Within r²SCAN, Ca<sub>6</sub>Mg<sub>2</sub>O in Fm-3m is found to have a G-modulus of 14 GPa and an elastic modulus (E) of 37 GPa.

Within r²SCAN, Y<sub>2</sub>Ge<sub>3</sub> in Immm is found to have a G-modulus of 51 GPa and an elastic modulus (E) of 126 GPa.

Within r²SCAN, MgB<sub>2</sub> in Cmmm is found to have a G-modulus of 85 GPa and an elastic modulus (E) of 212 GPa. Experimentally, MgB2 (P6/mmm) has a shear modulus of 115.6 GPa (polycrystal, 295 K, resonant ultrasound spectroscopy) and a Young's modulus of 272.5 GPa (ceramic, resonant ultrasound spectroscopy).

Zn<sub>2</sub>WMo<sub>2</sub>O<sub>8</sub> in Cmc2<sub>1</sub> was studied in r²SCAN, where its G-modulus equals 75 GPa and its elastic modulus (E) equals 198 GPa.

Within r²SCAN, Hf2Zr2CuAu in Cmmm is found to have a G-modulus of 52 GPa and an elastic modulus (E) of 137 GPa.

Cd<sub>2</sub>SnTe<sub>3</sub> in R3m was studied in r²SCAN, where its G-modulus equals 14 GPa and its elastic modulus (E) equals 37 GPa.

calcium-ferrite-type CaGa2O4 in Pnma was studied in r²SCAN, where its G-modulus equals 103 GPa and its elastic modulus (E) equals 261 GPa.

Within r²SCAN, delafossite-type CuTaN<sub>2</sub> is found to have a G-modulus of 67 GPa and an elastic modulus (E) of 183 GPa.

Within r²SCAN, K<sub>2</sub>GaAlO<sub>4</sub> in Pbca is found to have a G-modulus of 38 GPa and an elastic modulus (E) of 96 GPa.

Within r2SCAN+rVV10, CdAlSbTe in R3m is found to have a G-modulus of 22 GPa and an elastic modulus (E) of 58 GPa.

Within r2SCAN+rVV10, Cd<sub>2</sub>InAsS<sub>2</sub> in Cmc2<sub>1</sub> is found to have a G-modulus of 20 GPa and an elastic modulus (E) of 54 GPa.

Within r²SCAN, SrSnBi<sub>2</sub> in P4/mmm is found to have a G-modulus of 10 GPa and an elastic modulus (E) of 28 GPa.

Within r2SCAN+rVV10, CuZn2GaS4 in I-4 is found to have a G-modulus of 37 GPa and an elastic modulus (E) of 97 GPa.

Co2Pd3O9 in P-1 was studied in r²SCAN, where its G-modulus equals 95 GPa and its elastic modulus (E) equals 247 GPa.

Within r²SCAN, Sc<sub>2</sub>SiBSe in P6<sub>3</sub>/mmc is found to have a G-modulus of 86 GPa and an elastic modulus (E) of 208 GPa.

Within r²SCAN, Mg<sub>3</sub>MoO<sub>6</sub> in R3 is found to have a G-modulus of 79 GPa and an elastic modulus (E) of 202 GPa.

perovskite CaSnO<sub>3</sub> was studied in r²SCAN, where its G-modulus equals 89 GPa and its elastic modulus (E) equals 227 GPa. In the lab, CaSnO3 (Pnma) shows a shear modulus of 89.3 GPa (powder, ultrasonic interferometry).

Ba2Mn2TiSi2O9(PO4) in P-1 was studied in r2SCAN+U, where its G-modulus equals 40 GPa and its elastic modulus (E) equals 103 GPa.

Sc<sub>4</sub>AlN<sub>4</sub> in I4/mmm was studied in GGA-PBEsol, where its G-modulus equals 147 GPa and its elastic modulus (E) equals 351 GPa.

Within r2SCAN+U, Lu<sub>2</sub>CrSbO<sub>7</sub> in Imma is found to have a G-modulus of 116 GPa and an elastic modulus (E) of 291 GPa.

CoAlSi in Pnma was studied in r²SCAN, where its G-modulus equals 88 GPa and its elastic modulus (E) equals 225 GPa.

TaRu<sub>3</sub>C in Pm-3m was studied in r2SCAN+rVV10, where its G-modulus equals 163 GPa and its elastic modulus (E) equals 419 GPa.

Hg<sub>2</sub>CdSeS<sub>2</sub> in Cmc2<sub>1</sub> was studied in r2SCAN+rVV10, where its G-modulus equals 14 GPa and its elastic modulus (E) equals 38 GPa.

Within r²SCAN, VOF<sub>3</sub> in R-3 is found to have a G-modulus of 8 GPa and an elastic modulus (E) of 19 GPa.